DFT results

[DFT (PBEsol)] HfSi5C3Ge3 [Pm]: calculated density = 5.227 g/cc, average distance from each atom to its closest neighbor = 2.048 Å, unit-cell parameter a = 7.428 Å, unit cell dimension b = 3.015 Å, lattice parameter c = 8.414 Å, conventional unit cell angle β = 105.0 degrees
[DFT (r2SCAN)] B20 CoGe [P213]: calculated density = 8.777 g/cc, average distance from each atom to its closest neighbor = 2.372 Å, unit-cell parameter a = 4.635 Å, mean bond length between the Ge site and its 13 nearest neighbours = 2.666 Å; vs measured: a = 4.637 Å (cubic B20 (FeSi type), powder, earlier published value); CoGe (Ni3Sn4 type, C2/m): density 8.24 g/cm³ (pycnometric)
[DFT (r2SCAN)] Zn6Te5O [P31m]: calculated density = 5.797 g/cc, average distance from each atom to its closest neighbor = 2.361 Å, unit-cell parameter a = 7.161 Å, lattice parameter c = 6.748 Å, mean bond length between the O site and its 4 nearest neighbours = 2.038 Å
[DFT (r2SCAN)] LaPbAlNbO6 [F-43m], -4.5% biaxial strain in the (001) plane: calculated density = 8.073 g/cc, average distance from each atom to its closest neighbor = 2.028 Å, d_min(Al–first shell) = 1.797 Å, longest Al–neighbour distance in the first coordination sphere = 2.024 Å, out-of-plane strain ε⊥ for the (001) orientation = 4.866 %
[DFT (PBEsol)] PdSb3 [Im-3]: calculated density = 7.485 g/cc, average distance from each atom to its closest neighbor = 2.676 Å, unit-cell parameter a = 9.425 Å, mean bond length between the Pd site and its 6 nearest neighbours = 2.676 Å
[DFT (PBEsol)] C5SiN8 [R-3m]: calculated density = 3.525 g/cc, average distance from each atom to its closest neighbor = 1.446 Å, unit-cell parameter a = 4.813 Å, lattice parameter c = 14.11 Å, average first-shell bond length around the C site = 1.705 Å
[DFT (PBEsol)] ordered Cd0.5Zn0.5Se [Cm]: calculated density = 5.536 g/cc, average distance from each atom to its closest neighbor = 2.491 Å, unit-cell parameter a = 7.142 Å, unit cell dimension b = 4.127 Å, lattice parameter c = 6.834 Å, conventional unit cell angle β = 90.00 degrees
[DFT (PBEsol)] BiHF2 [P4/mmm]: calculated density = 4.697 g/cc, average distance from each atom to its closest neighbor = 2.202 Å, unit-cell parameter a = 4.525 Å, lattice parameter c = 4.282 Å, mean bond length between the Bi site and its 6 nearest neighbours = 2.222 Å
[DFT (r2SCAN)] NbTiHfN3 [P-3m1], P-3m1-ordered, unlike-pair fraction 33%: calculated density = 9.417 g/cc, average distance from each atom to its closest neighbor = 2.183 Å, unit-cell parameter a = 3.103 Å, lattice parameter c = 15.28 Å
[DFT (PBEsol)] MgCdSe2 [R3m]: calculated density = 4.502 g/cc, average distance from each atom to its closest neighbor = 2.588 Å, unit-cell parameter a = 4.259 Å, lattice parameter c = 20.76 Å, mean bond length between the Cd site and its 4 nearest neighbours = 2.631 Å
[DFT (r2SCAN)] ZnPb2Se2Te [Immm]: calculated density = 7.763 g/cc, average distance from each atom to its closest neighbor = 2.908 Å, unit-cell parameter a = 4.191 Å, unit cell dimension b = 6.071 Å, lattice parameter c = 12.87 Å, mean bond length between the Zn site and its 6 nearest neighbours = 2.844 Å
[DFT (PBEsol)] cubic perovskite NbKO3, (001) in-plane biaxial strain of -1%: calculated density = 4.796 g/cc, average distance from each atom to its closest neighbor = 2.142 Å, d_min(Nb–first shell) = 1.973 Å, longest Nb–neighbour distance in the first coordination sphere = 2.001 Å, out-of-plane strain ε⊥ for the (001) orientation = 0.385 %; vs measured: unstrained NbKO3 (cubic perovskite, Pm-3m): density 4.634 g/cm³ (calculated from crystal structure)